uranium borocarbide (Cmcm) by GGA-PBE => enthalpy of formation -0.45 eV atom⁻¹
Sr<sub>5</sub>PtCd<sub>2</sub> (Fmmm) by r²SCAN => enthalpy of formation -0.43 eV atom⁻¹
manganese(III) arsenate (P-1) by r²SCAN+U => enthalpy of formation -1.64 eV atom⁻¹
Li<sub>2</sub>BiO<sub>2</sub>I (Amm2) by r²SCAN+rVV10 => enthalpy of formation -1.53 eV atom⁻¹
In<sub>2</sub>SnTeBr<sub>2</sub> (Cmmm) by r²SCAN+rVV10 => enthalpy of formation -0.56 eV atom⁻¹
K4SBr2 (R-3m) by r²SCAN+rVV10 => enthalpy of formation -1.61 eV atom⁻¹
SrCaMg<sub>2</sub>Si<sub>2</sub> (P2<sub>1</sub>/m) by r²SCAN => enthalpy of formation -0.48 eV atom⁻¹
NaSr<sub>2</sub>OsO<sub>6</sub> (P2<sub>1</sub>/c) by r²SCAN => enthalpy of formation -2.18 eV atom⁻¹
HBr<sub>2</sub> (C2/m) by r²SCAN+rVV10 => enthalpy of formation -0.17 eV atom⁻¹
RbFeCrF<sub>6</sub> (I-4m2) by r²SCAN+U => enthalpy of formation -2.89 eV atom⁻¹
SrCaHgIn<sub>7</sub> (P4mm) by r²SCAN => enthalpy of formation -0.36 eV atom⁻¹
Ba2SiO3(CO3) (P1) by r²SCAN => enthalpy of formation -2.82 eV atom⁻¹
Li<sub>4</sub>SrAs<sub>2</sub> (R-3m) by HSE => enthalpy of formation -0.96 eV atom⁻¹
Tl<sub>3</sub>Ag<sub>5</sub>Se<sub>4</sub> (Pm) by GGA-PBE => enthalpy of formation -0.18 eV atom⁻¹
boron nitride (Fmm2) by r²SCAN => enthalpy of formation -1.38 eV atom⁻¹; vs experiment: BN (hexagonal, P63/mmc): formation enthalpy -60.2 kcal/mol (298 K, fluorine combustion calorimetry)
Li2MnTeO6 (R3) by r²SCAN+U => enthalpy of formation -1.82 eV atom⁻¹
KPbSb (P6<sub>3</sub>mc) by r²SCAN => enthalpy of formation -0.44 eV atom⁻¹
Ta2Ni2Os (P4/mmm) by GGA-PBE => enthalpy of formation -0.31 eV atom⁻¹
CoHBO3 (P-1) by r²SCAN => enthalpy of formation -1.68 eV atom⁻¹
Li<sub>2</sub>SeO<sub>4</sub>·H<sub>2</sub>O (P2<sub>1</sub>) by r²SCAN+rVV10 => enthalpy of formation -1.44 eV atom⁻¹; vs experiment: formation enthalpy -1419 kJ/mol for Li2H2SeO5 (298.15 K, National Bureau of Standards evaluation of thermochemical measurements)
orthorhombic Ce1 Ru2 Zn5 (#71) by r²SCAN => enthalpy of formation -0.18 eV atom⁻¹
Mn<sub>2</sub>RuBr<sub>7</sub> (P2/c) by r²SCAN+U+rVV10 => enthalpy of formation -0.91 eV atom⁻¹
CsAlSeI2 (Pnma) by GGA-PBE => enthalpy of formation -1.11 eV atom⁻¹
TaCoB<sub>2</sub> (Pnma) by GGA-PBE => enthalpy of formation -0.66 eV atom⁻¹